Calculated properties

Compound & Symmetry & System & Method & Remark & Atomic volume [Å³/atom] & measured \\
\hline
Zn2SSe & Pmn21 & - & PET-OMat-S (machine-learned potential) & - & 21.9 & - \\
Ga5PAs4 & R3m & under biaxial strain of +0.5% in the (0001) plane & SevenNet-l3i5 (machine-learned potential) & - & 23.3 & - \\
SnGeSi10 & Cm & under biaxial strain of +1.2% in the (001) plane & GFN1-xTB (tight binding) & - & 23.2 & - \\
LAO (LaAlO3) & Imma & - & PBE+D3 & - & 11.0 & LaAlO3 (Pm-3m): volume 11.08 Å³/atom (diffraction) \\
molybdenum (Mo) & - & at 5 GPa & MACE-MPA-0 (machine-learned potential) & - & 15.4 & Mo (Im-3m) at ambient pressure: volume 15.59 Å³/atom (diffraction) \\
MgZnO2 & Cm & under biaxial strain of +1% in the (010) plane & DFT-PBEsol & - & 12.0 & - \\
aluminium phosphide (AlP) & P-6m2 & - & DFT (LDA) & - & 19.5 & - \\
Ba4Zr3TaO12 & Im-3m & - & DFT-PBE & - & 15.0 & - \\
Cd2STe & Pmmn & - & PET-MAD-S 1.6 (machine-learned potential) & - & 24.1 & - \\
rock-salt cesium bromide & Fm-3m & at 2 GPa & SCAN & - & 43.1 & - \\
In2Sc3N5 & R-3m & - & DFT-PBEsol & - & 11.7 & - \\
Sr2CaMoO6 & Fm-3m & at 4 GPa & CHGNet 0.3.0 (machine-learned potential) & - & 14.1 & Sr2CaMoO6 (P21/c) at ambient pressure: volume 13.79 Å³/atom (diffraction) \\
In2O3 & P-3m1 & - & DFT-PBE & - & 13.0 & In2O3 (R-3c): volume 12.61 Å³/atom (diffraction) \\
ScGaGeO & R-3m & - & MACE-MPA-0 (machine-learned potential) & doubtful: it relaxed to a cell whose proportions differ from the given one's by over 8% & 16.7 & - \\
ZnPbS2 & P4mm & - & MACE-MPA-0 (machine-learned potential) & - & 25.2 & - \\
zinc germanium nitride (ZnGeN2) & Ima2 & - & revPBE & - & 14.3 & ZnGeN2 (Pna21): volume 11.40 Å³/atom (diffraction) \\